Simulation summary

Task: estimate the PET-OMAD-S (machine-learned potential) result for ordered In0.5Ga0.5Te (P4/mmm).
Answer: average volume per atom 26.9 Å^3/atom

Q: What does HSE06 give for the Ba-In compound BaIn2 (P4/nmm) (uniaxial strain ∥ [110]: -4.5%)?
A: The calculated electronic band gap is 0.00 eV.

Q: What does PET-OMAD-S (machine-learned potential) give for NaBSe2 (P3m1)?
A: The lowest zone-centre optic mode frequency (negative when imaginary) is 50.43 cm^-1.

Q: What does PBEsol give for hafnium tin oxide (HfSn3O8) (P2/m) (remark: doubtful: it includes the strain energy of another functional's geometry)?
A: The formation energy per atom is -2.19 eV atom⁻¹.

Q: What does PBEsol give for hafnium tin sulfide (HfSnS4) (P-4m2)?
A: The lattice constant a is 4.323 Å, the c is 6.683 Å, the density is 5.657 g/cm3 and the average nearest-neighbor distance is 2.497 Å.

Q: What does LDA give for Sn2SeTe (Amm2)?
A: The calculated electronic band gap is 0.18 eV.

Q: What does GFN1-xTB (tight binding) give for B20 CoSi (P213) (under biaxial strain of +3.6% in the (001) plane, other dimensions fixed)?
A: The lowest zone-centre optic mode frequency (negative when imaginary) is 139.4 cm^-1.

Task: estimate the PBEsol result for MoSiC2 (P3m1).
Answer: average volume per atom 11.4 Å^3/atom

Task: estimate the PBEsol0 result for ordered AlSb0.5As0.5 (P-4m2).
Answer: calculated electronic band gap 2.00 eV

Task: estimate the revTPSS result for CuAu-ordered In0.5Ga0.5P (P-4m2).
Answer: electron effective mass 0.09 m_0
In experiments on In0.5Ga0.5P (alloy, F-43m), the electron mass is 0.092 m_e (film, optically detected cyclotron resonance).

Task: estimate the LDA result for a nanosheet of molybdenum rhenium sulfide (MoReS4) (biaxially strained in plane by -3%).
Answer: density of electronic states g(E) within roughly 0.2 eV on either side of the Fermi level 0.433 states/eV per atom, energy relative to the unstrained structure 21.92 meV per atom and average in-plane stress (tensile positive) -4.632 N/m

Task: estimate the PBEsol result for Ta3SbO10 (Pm) (remark: doubtful).
Answer: directionally averaged hole effective mass (harmonic mean) 4.468 m_0

Task: estimate the r2SCAN result for calcium lead tin selenide (CaPbSn2Se6) (P4/mmm).
Answer: density of electronic states g(E) within roughly 0.2 eV on either side of the Fermi level 0.405 states/eV per atom

Q: What does PBEsol give for the Ta-W-Co compound TaWCo6 (P4/mmm) ((001) biaxial strain, ε = -1.2%)?
A: The lattice constant a is 3.525 Å, the c is 7.214 Å, the density is 13.31 g/cm3, the average nearest-neighbor distance is 2.492 Å, the d_min(Ta–first shell) is 2.493 Å and the largest Ta–ligand distance in the first coordination shell is 2.552 Å.

Q: What does PBEsol give for tin cadmium selenide (SnCdSe2) (R3m)?
A: The average volume per atom is 28.5 Å^3/atom.

Q: What does MACE-MPA-0 (machine-learned potential) give for HfZrN2 (P4/nmm)?
A: The isotropic shear modulus μ (Hill approximation) is 127.5 GPa, the Hill Young's modulus E_H is 329.4 GPa, the C11 is 426.9 GPa, the C12 is 215.9 GPa, the C13 is 149.0 GPa and the C33 is 492.1 GPa.